Computed values

BaFeO$_{4}$ (space group Pnma) by DFT-r2SCAN -> volume per atom 15.2 A^3/atom; vs lab value: volume 15.08 Å³/atom (diffraction)
Ra$_{2}$TiO$_{4}$ (space group C2/m) by DFT-r2SCAN -> volume per atom 19.0 A^3/atom
schafarzikite-type NiSb$_{2}$O$_{4}$ by a study of an altermagnet's splitting in HSE06 (with r²SCAN's k-mesh correction) (remark: from a coarse k-mesh) -> mean AM spin splitting at the HSE06 level 0.028 eV
Cs$_{5}$At$_{4}$Cl (space group P4/m), no spin by r²SCAN+rVV10 -> ΔE$_{f}$ -1.74 eV per atom
TlPdBr$_{3}$ (space group Pbam) by r²SCAN+rVV10 -> ρ$_{calc}$ 6.68 g/cm³, cohesive energy per atom 2.87 eV per atom
V$_{2}$W$_{15}$P$_{3}$ (space group Amm2) by DFT-r2SCAN -> ΔE$_{f}$ -0.19 eV per atom
Ba$_{3}$Fe$_{2}$TeO$_{9}$ (space group P6$_{3}$/mmc) by r²SCAN+U -> total magnetic moment per atom 0.00 μ_B/atom
Ca2Cu2In (space group P4/mbm) by DFT-r2SCAN -> total magnetic moment per atom 0.00 μ_B/atom
Rb$_{2}$FeCrBr$_{6}$ (space group P2/m) by r²SCAN+U+rVV10 -> theoretical electronic band gap 0.85 eV
Rb$_{2}$NaTlTe$_{4}$ (space group P$\bar{6}$m2) by DFT-HSE06 -> theoretical smallest direct band-gap energy E$_{g}$,dir 1.32 eV
Cs$_{2}$MoI$_{3}$Br$_{3}$ (space group Amm2) by r²SCAN+rVV10 -> theoretical smallest direct band-gap energy E$_{g}$,dir 1.53 eV
LiTl$_{2}$Br$_{6}$ (space group P$\bar{1}$) by DFT-r2SCAN -> volume per atom 31.5 A^3/atom
NaCrTiO$_{4}$ (space group Pmma) by DFT-r2SCAN -> volume per atom 11.9 A^3/atom
CsYMgF6 (space group F-43m) by DFT-HSE06 -> total magnetic moment per atom 0.00 μ_B/atom
K2AgCeBr6 (space group Fm-3m) by DFT-r2SCAN -> total magnetic moment per atom 0.10 μ_B/atom
AgLaPdO$_{4}$ (space group C2/c) by DFT-PBE -> ρ$_{calc}$ 7.24 g/cm³, energy relative to competing phases -18 meV atom⁻¹, cohesive energy per atom 4.75 eV per atom, DOS at the Fermi level 0.24 per eV per atom
Cs$_{2}$AuScBr$_{6}$ (space group I4/mmm), no spin by r²SCAN+rVV10 -> ρ$_{calc}$ 4.92 g/cm³, cohesive energy per atom 3.46 eV per atom
HfTaCN (space group P4/mmm) by DFT-r2SCAN -> ρ$_{calc}$ 14.08 g/cm³, cohesive energy per atom 7.92 eV per atom, DOS at the Fermi level 0.31 per eV per atom
CsMnBr4 (space group R-3), transition: Curie by r²SCAN linear response -> Curie-Weiss temperature from linear response 398 K, width of the magnon spectrum calculated by linear response 103 meV, spin stiffness D from linear-response theory 247 meV Å²
GaI (space group Pnma) by DFT-HSE06 -> theoretical smallest direct band-gap energy E$_{g}$,dir 2.05 eV
BiMgO$_{2}$I (space group P4mm) by r²SCAN+rVV10 -> total magnetic moment per atom 0.00 μ_B/atom
K$_{5}$BeO$_{3}$I (space group Ima2) by DFT-r2SCAN -> ΔE$_{f}$ -1.67 eV per atom
Gd2Ag2Zn (space group P4/mbm) by DFT-r2SCAN -> total magnetic moment per atom 3.24 μ_B/atom
Cs$_{2}$Si$_{2}$S$_{5}$ (space group I$\bar{4}$2m), compare: structure by DFT-PBEsol -> V$_{PBEsol}$ 30.49 A^3/atom, PBEsol formation energy -1.031 eV per atom